| formula | space group | case | observed | theory | remark | result |
|---|---|---|---|---|---|---|
| ordered Hg₀.₂₅Cd₀.₇₅Te | I4̄2m, #121 | - | - | HSE06 with spin-orbit coupling | - | difference between the direct and fundamental band gaps (HSE06+SOC) 0.00 eV; HSE06 energy gap without minus with spin-orbit interaction 0.30 eV |
| Ta₃Cd₄SbO₁₄ | R3̄m, #166 | - | - | HSE06 | - | calculated bandgap 3.6 eV |
| ScI4 | P-1 | (001) surface | - | HSE06, as a correction to r2SCAN+rVV10 | - | ionization energy of the lowest-energy surface (HSE06) 6.80 eV; HSE06 electron affinity 4.65 eV |
| AlGaMgAgLiS₅ | P2₁, #4 | P atom occupying a S lattice site | - | the study of a defect (r2SCAN, along one configuration coordinate) | - | width of the acceptor-related luminescence band at room temperature 0.36 eV; Huang-Rhys factor of the defect 10.7 |
| Ba5Sc6O14 | Cmc21 | - | - | r2SCAN | - | magnetic moment per atom 0.0 μB/atom |
| Hg3Cd2Be5Te10 | C2 | - | - | r2SCAN+rVV10 | - | D_calc 6.43 g/cm^3; energy above the convex hull of competing phases 15 meV/atom; cohesive energy Ec 2.84 eV atom⁻¹ |
| fluorite-type CoSi₂ | - | (111)-oriented surface | - | r2SCAN | on (111), O next to Si, H to Co | r²SCAN barrier height Eb for dissociative chemisorption of gaseous H₂O 0.04 eV; dissociation barrier of adsorbed H₂O (r2SCAN) 0.35 eV; r2SCAN transition-state energy for H₂O dissociation 0.04 eV |
| Bi₄SeS₂ | R3̄m, #166 | (0001)-oriented surface | - | RPBE | on the S side of (0001), O next to Bi, H to S | dissociative adsorption barrier of gas-phase H₂O (RPBE) 1.14 eV; transition-state energy ETS for dissociative adsorption of H₂O with the RPBE functional 1.14 eV; DFT-RPBE energy of side-by-side H₂O dissociation products 0.95 eV |
| Li2CuAs | F-43m | - | - | r2SCAN+rVV10 | - | D_calc 4.89 g/cm^3; energy above the convex hull of competing phases 39 meV/atom; cohesive energy Ec 3.14 eV atom⁻¹ |
| V₂MgRb₂Cs₄PoO₈ | I4̄, #82 | - | - | r2SCAN | - | magnetic moment per atom 0.0 μB/atom |
| Ho₃AcO₁₂H₁₂ | P6̄, #174 | - | - | r2SCAN | 4f moments left out | magnetic moment per atom 0.0 μB/atom |
| D022 Pt₃Ta | I4/mmm, #139 | - | Pt3Ta (Pmmn): volume 15.39 Å³/atom (diffraction) | r2SCAN | - | average volume per atom 16 A^3/atom |